Computed values

K2BaMnV2O8 (P-3m1), +2% biaxial strain in the (11-20) plane / MACE-MPA-0 (machine-learned potential) / volume: 16 Å³ per atom [lab value: unstrained K2BaMnV2O8 (P-3m1): volume 15.02 Å³/atom (293 K, diffraction)]